Computed values

PET-OMat-S (machine-learned potential) predicts that hexagonal SnGaV₄C₂ (No. 187) has an E_form of -0.45 eV/atom.

DFT-PBEsol gives monoclinic AlGaB₂N₄ (No. 8) an E_form of -0.87 eV/atom.

DFT-r2SCAN gives cubic SnHgMg₂ (No. 225) an E_form of -0.15 eV/atom.

r2SCAN+SOC predicts that hexagonal RbICl₂ (No. 194) has an E_form of -1.31 eV/atom. As measured, RbICl2 (Pnma) has a formation enthalpy of -491.3 kJ/mol (powder, reaction calorimetry with aqueous silver nitrate).

DFT-HSE06 gives cubic InAgMg (No. 216) (remark: doubtful: it includes the strain energy of another functional's geometry) an E_form of -0.09 eV/atom.

DFT-r2SCAN gives rhombohedral FeGaLa₂O₆ (No. 148) (remark: not the ground state) an E_form of -2.86 eV/atom.

DFT-r2SCAN predicts that NbVPt3Zn (I4/mmm) has an E_form of -0.66 eV/atom.

DFT-PBEsol gives tetragonal CoTi₅ (No. 123) an E_form of -0.13 eV/atom.

PET-OMat-S (machine-learned potential) predicts that orthorhombic CuYSrSe₃ (No. 63) has an E_form of -1.56 eV/atom.

SCAN predicts that Ba2AgP (R3m) has an E_form of -0.78 eV/atom.

MACE-MPA-0 (machine-learned potential) gives rhombohedral Li₂NaP (No. 160) an E_form of -0.53 eV/atom.

DFT-PBEsol predicts that LiNbO2 (P63/mmc) has an E_form of -2.53 eV/atom.